DFT results

Calculations on ZnGa2In (Pmmm) with HSE06 hybrid DFT yield a calculated band-gap energy of 0.0 eV.
With r²SCAN+SOC, we obtain for KCsH2I4 (I422) a hole eff. mass (directional harmonic avg.) of 0.772 mₑ.
Calculations on Al2In2N3Sb (Pmm2) with PET-OMAD-S (machine-learned potential) yield a formation energy per atom of -0.4 eV per atom.
With HSE06 hybrid DFT, we obtain for r-BN (R3m) (+1% biaxial strain in the (0001) plane) a calculated band-gap energy of 5.3 eV. Experiment gives unstrained BN (3-layer polytype, R3m) an optical gap of 5.95 eV (8 K, micro-photoluminescence).